GGA-PBE predicts that zincblende AlAs (No. 216) (-1% (001) biaxial strain) has a V/N of 23.3 Å³ per atom. Measurements on unstrained AlAs (F-43m) find a volume of 22.67 Å³/atom (diffraction).
PBE+D3(BJ) gives HfSnCl8 (No. 3) (uniaxial strain ∥ [100]: -3%) a largest Hf–ligand distance in the first coordination shell of 2.664 Å and an average transverse strain of 0.962 %.
r²SCAN gives Al6MoO12 (No. 148) (+2.25% shear deformation between [11-20] and [1-100]) (remark: doubtful) an electron effective mass m* of 6.68 m_e.
PET-OMAD-S (machine-learned potential) gives TlAlNP (No. 160) (remark: without LO-TO splitting) a highest optical phonon frequency at Γ of 747 1/cm.
GFN1-xTB (tight binding) predicts that spinel MgGa2O4 (-2% (001) biaxial strain) has a V/N of 10.9 Å³ per atom.
GGA-PBE predicts that a sheet of WReS4 (+2% uniaxial strain in its plane, at right angles to a shortest lattice vector) has a work function Φ of 4.39 eV.
GGA-PBE gives CoPdF4 (No. 65) (+1.5% (001) biaxial strain) (remark: doubtful) a unit cell dimension c of 3.168 Å and a minimum first-shell coordination distance d_min of F of 1.978 Å.
GGA-PBE gives ZrN (P63/mmc) a lowest zone-centre optic mode frequency (negative when imaginary) of 180.0 1/cm.
PET-OMat-S (machine-learned potential) predicts that Mn2CoAuSb2 (No. 160) has a Hill-averaged shear modulus G_H of 36.26 GPa, a modulus of elasticity (Hill average) of 96.56 GPa, an elastic tensor component C11 of 141.1 GPa, an elastic tensor component C12 of 72.98 GPa, an elastic tensor component C13 of 70.17 GPa and an elastic tensor component C33 of 150.9 GPa.
SevenNet-l3i5 (machine-learned potential) predicts that Co3Pt2Ni3 (No. 115) has a B_0 of 226 GPa.
PET-OMAD-S (machine-learned potential) predicts that Tl2As2SnS6 (P-3) (-1.2% biaxial strain in the (0001) plane) has a strain energy per atom of 2.088 meV per atom and a ⟨σ_∥⟩ (tension positive) of -1.109 GPa.
SCAN gives Zr2VCN2 (P-3m1) (remark: doubtful) a density of states within about 0.2 eV of the Fermi energy of 0.434 states/eV per atom.
r²SCAN predicts that Si2GeO6 (No. 21) ((010)-plane biaxial strain: +2%, cell clamped out of plane) has a mean distance to the closest neighbouring atom of 1.638 Å, a minimum first-shell coordination distance d_min of Si of 1.625 Å and a largest Si–ligand distance in the first coordination shell of 1.626 Å.
LDA predicts that Nb6AlAs (No. 200) has a V/N of 16.5 Å³ per atom.
r²SCAN gives Ba2NiGe2O7 (No. 18) a maximum local spin moment of 1.690 μ_B.
GGA-PBEsol predicts that VRu5Co4 (P4/mmm) has a net magnetic moment μ of 0.67 μ_B/atom.